DFT results

At the HSE06@PBE level, Sn3SSe5 in R3 shows a calculated band-gap energy of 1.09 eV. In experiments on Sn3SSe5 (alloy, P-3m1), the optical gap is 1.41 eV (300 K, piezoreflectance).
According to DFT (PBEsol), the (010) facet of Hg5SeTe4 in Cm (4.6 Å thick film) has an avg. NN distance rNN of 2.690 Å, a film thickness t from the outermost nuclear positions of 2.995 Å and a shortest interatomic contact of 2.582 Å.
At the DFT (PBEsol) level, the (100) facet of TiPtSi2 in Pmn21 (5.3 Å thick film) shows an avg. NN distance rNN of 2.467 Å, a film thickness t from the outermost nuclear positions of 3.836 Å and a shortest interatomic contact of 2.385 Å.
At the PET-OMat-S (machine-learned potential) level, the point defect Nb_Zr (site 2 of 2) in HfZr3O8 in Amm2 (1 out of 6) shows an energy of substitution of 3.48 eV.